Within DFT-r2SCAN, Nb4Co3Ir (I4/mmm) is found to have a density of states within about 0.4 eV of the Fermi level of 0.993 states/eV per atom, a highest zone-centre vibration of the computed cell of 272.6 cm⁻¹ and an energy of mixing from NbIr and NbCo in the P4/mmm structure of 16.50 meV/atom. Within DFT (LDA), Zr3Ti3Mn2CoPd3 (Cmm2, orthorhombic) is found to have a density of states within about 0.4 eV of the Fermi level of 0.938 states/eV per atom. Within HSE12+SOC, TiGeTe4 (P21212) is found to have a density of states within about 0.4 eV of the Fermi level of 0.294 states/eV per atom. ScTiFe2Re2 (Imm2, orthorhombic) was studied in DFT (LDA), where its density of states within about 0.4 eV of the Fermi level equals 1.107 states/eV per atom, its spin polarisation near the Fermi level equals -2.04 % and its largest spin moment on one atom equals 1.427 μB. Ti2Pd (Fmmm, orthorhombic) was studied in DFT-PBEsol, where its density of states within about 0.4 eV of the Fermi level equals 0.767 states/eV per atom and its highest zone-centre vibration of the computed cell equals 319.8 cm⁻¹. Within rVV10, HfMoS4 (C2/c, monoclinic) is found to have a density of states within about 0.4 eV of the Fermi level of 0.510 states/eV per atom. Mn2AuC (C2/m, monoclinic) was studied in DFT-r2SCAN, where its density of states within about 0.4 eV of the Fermi level equals 0.382 states/eV per atom, its spin polarisation near the Fermi level equals -45.81 % and its largest spin moment on one atom equals 2.833 μB. Pd5Pb7 (I4mm, tetragonal) was studied in SG4, where its density of states within about 0.4 eV of the Fermi level equals 0.460 states/eV per atom. ScAg4 (I4/m, tetragonal) was studied in r2SCAN+SOC, where its density of states within about 0.4 eV of the Fermi level equals 0.332 states/eV per atom. Within HISS, Y6BiO12 (R-3, rhombohedral) is found to have a density of states within about 0.4 eV of the Fermi level of 0.443 states/eV per atom. Zr2Fe (I4/mcm, tetragonal) was studied in WC, where its density of states within about 0.4 eV of the Fermi level equals 1.090 states/eV per atom. Within DFT-PBEsol, Ta5Co (P2/m, monoclinic) is found to have a density of states within about 0.4 eV of the Fermi level of 0.825 states/eV per atom, a spin polarisation near the Fermi level of 1.64 %, a highest zone-centre vibration of the computed cell of 196.8 cm⁻¹ and a largest spin moment on one atom of 0.686 μB. Within r2SCAN+SOC, La2YFe3Si6 (C2/m, monoclinic) (+3.38% [100]/[010] shear strain) is found to have a density of states within about 0.4 eV of the Fermi level of 0.700 states/eV per atom, an energy relative to the unstrained cell of 4.032 meV/atom and a shear stress of 2.223 GPa. CoNi3Ga4Ge4 (I-42m, tetragonal) was studied in DFT-HSE06, where its density of states within about 0.4 eV of the Fermi level equals 0.307 states/eV per atom. In the lab, unstrained Lu2V2O7 (Fd-3m) shows an ordered moment of 0.95 μB (powder, for V, 5 K, SQUID saturation moment per V). Within DFT-PBEsol, pyrochlore Lu2V2O7 (Fd-3m) (-1.2% uniaxial strain along [110]) is found to have a density of states within about 0.4 eV of the Fermi level of 0.477 states/eV per atom, a spin polarisation near the Fermi level of 97.70 %, a largest spin moment on one atom of 0.882 μB, an energy relative to the unstrained cell of 1.133 meV/atom and a uniaxial stress, positive in tension of -2.863 GPa. SrNiRuSi2 (F222) was studied in DFT (LDA), where its density of states within about 0.4 eV of the Fermi level equals 0.452 states/eV per atom.